[DFT (PBE)] CaFe2HfO6 (R32): mass per unit volume = 6.640 g/cm³, nearest-neighbor distance averaged over all atoms = 1.990 Å, lattice parameter a = 5.390 Å, lattice parameter c = 12.71 Å, ⟨d⟩ from the Ca site to its 3 NNs = 2.275 Å
[DFT (PBEsol)] NaInI2O6 (Pc), -1.5% biaxial strain in the (001) plane (remark: doubtful): mh* (harmonic average over directions) = 1.309 m_e
[DFT (PBEsol)] Sn2SiGe3 (P3m1): cell volume per atom = 26 Å^3/atom
[PBEsol+SOC] TeSe (P4/mmm), -2.25% uniaxial strain along [110]: N(E) within ~0.2 eV of EF = 0.539 states/eV per atom, mean Fermi velocity ⟨vF⟩ = 13.40 10⁵ m/s, σ (uniaxial, tension positive) = -2.344 GPa
[PET-OMAD-S (machine-learned potential)] tetragonal PbSnF4 (remark: doubtful: it includes the strain energy of another functional's geometry): E − E(C2221, form 1) = -12.79 meV/atom
[DFT (PBEsol)] neighborite (NaMgF3) (remark: without LO-TO splitting): ω_max(Γ) = 485 cm⁻¹
[rigid-ion Morse (force field)] GeSi2O6 (C222), +1% uniaxial strain along [001]: strain-induced change in total energy = 0.407 meV/atom, σ (uniaxial, tension positive) = 0.893 GPa
[DFT (PBEsol)] Th2Al (I4/mcm): lowest zone-centre optic mode frequency (negative when imaginary) = 71.38 cm⁻¹
[DFT (PBE)] Pb2TeS (P4/mmm) (remark: doubtful): lattice parameter c = 7.810 Å
[DFT (r2SCAN)] InI (F-43m): cell volume per atom = 60 Å^3/atom [experiment: InI (Cmcm): volume = 37.35 Å³/atom (diffraction)]
[PET-OMat-S (machine-learned potential)] ScRuP (P-62m): cell volume per atom = 15 Å^3/atom
[PBE+D3(BJ)] WMo3S5Se3 (Cm): cell volume per atom = 18 Å^3/atom
[Tersoff (force field)] GeSi2 (I-4m2), +1% biaxial strain in the (001) plane (remark: without LO-TO splitting): ω_max(Γ) = 506 cm⁻¹
[rSCAN] Pb2ZrTiO6 (P4/mmm) (remark: doubtful: it includes the strain energy of another functional's geometry): ΔEf = -2.6 eV/atom
[DFT-LDA] W3CrB8 (P3m1) (remark: doubtful: it includes the strain energy of another functional's geometry): ΔEf = -0.4 eV/atom
[DFT (PBE)] WMo2VS8 (P3m1), +3% biaxial strain in the (0001) plane: magnetic moment per atom = 0.1 μB/atom
[PET-OMAD-S (machine-learned potential)] ordered Ge1.5Si1.5C (P3m1): cell volume per atom = 17 Å^3/atom
[mBJ] Lu2CH2 (I-4m2): mh* (harmonic average over directions) = 0.590 m_e
[DFT (PBE)] ZrVC2 (C2/m), -1.6% uniaxial strain along [100]: N(E) within ~0.2 eV of EF = 0.453 states/eV per atom, strain-induced change in total energy = 2.946 meV/atom, σ (uniaxial, tension positive) = -5.271 GPa
[PET-OMAD-S+D3(BJ) (machine-learned potential)] GeSi5C6 (P31m): ΔEf = -0.2 eV/atom
[DFT (PBE)] Hf2SeSF4 (P4/mmm), +5.4% shear strain between [001] and [110]: calculated band gap = 1.2 eV
[DFT (PBEsol)] 4H-ZnS (P63mc), -0.8% biaxial strain in the (10-10) plane: mh* (harmonic average over directions) = 0.394 m_e, strain-induced change in total energy = 1.338 meV/atom, average in-plane stress (tensile positive) = -1.070 GPa [experiment: unstrained ZnS (phase not stated): hole mass = 0.57 m_e (weighted average)]
[PET-OMat-S (machine-learned potential)] vacancy-ordered double perovskite Cs2SnCl6 (Fm-3m), +1.2% biaxial strain in the (001) plane: strain-induced change in total energy = 0.379 meV/atom, average in-plane stress (tensile positive) = 0.147 GPa
[PBE+D3(BJ)] SnO (Cmc21): cell volume per atom = 18 Å^3/atom [experiment: volume = 19.88 Å³/atom (diffraction)]
[DFT (r2SCAN)] NaLiCu2S2 (Immm): electron effective mass = 0.44 m_e
[hybrid DFT (HSE06)] pyrochroite H2MnO2 (remark: not the ground state): magnetic moment per atom = 1.0 μB/atom
[WC] ZrTi2V2N5 (Immm), +1% biaxial strain in the (001) plane: N(E) within ~0.2 eV of EF = 0.615 states/eV per atom
[DFT (PBE)] Ti8C5 (R-3m), +1.5% uniaxial strain along [0001], other dimensions held: N(E) within ~0.4 eV of EF = 0.521 states/eV per atom, strain-induced change in total energy = 2.538 meV/atom, σ (uniaxial, tension positive) = 4.343 GPa
[DFT (PBE)] CaNdZnTaO6 (F-43m): mass per unit volume = 6.856 g/cm³, nearest-neighbor distance averaged over all atoms = 2.146 Å, lattice parameter a = 7.991 Å, ⟨d⟩ from the Ca site to its 12 NNs = 2.825 Å
[DFT (PBE)] TaRhCo2 (P4/mmm): ΔEf = -0.3 eV/atom
[DFT (PBEsol)] CuAu-ordered AgInSe2, +3% biaxial strain in the (110) plane: cell volume per atom = 28 Å^3/atom [experiment: unstrained AgInSe2 (I-42d): volume = 27.27 Å³/atom (diffraction)]
[DFT (PBEsol)] AgIn (P-6m2), -1% biaxial strain in the (11-20) plane: calculated band gap = 0.0 eV